Simulation summary

TiLi2O3 [C2/m, no. 12], C2/m ordering, 50% unlike pairs
functional: DFT (PBE)
volume: 9.0 Å^3/atom
expt.: TiLi2O3 (C2/c): volume 8.86 Å³/atom (diffraction)

Mn2PdZn [P4/mmm], on the lattice of Mn2AuZn
functional: LDA (VWN)
D(E) averaged from about 0.2 eV below to about 0.2 eV above EF: 0.681 states/eV per atom
Fermi velocity averaged over the Fermi surface: 4.276 10⁵ m/s
spin polarization near the Fermi level: -41.61 %
largest atomic spin magnetic moment: 3.636 μB

Hf3CN2 [P-3m1]
functional: DFT (PBE)
volume: 12.1 Å^3/atom

NiPtFe2 [P4mm, no. 99], ε_[001] = +3%, uniaxial
functional: MACE-MPA-0 (machine-learned potential)
energy difference ΔE with respect to the unstrained lattice: 7.226 meV atom⁻¹
uniaxial stress σ (positive in tension): 5.912 GPa